Calculated properties

formula & theory & average volume per atom [Å3/atom] & experiment \\
\hline
antifluorite Li$_2$O & MACE-MPA-0 (machine-learned potential) & 8 & volume = 8.19 Å³/atom (diffraction) \\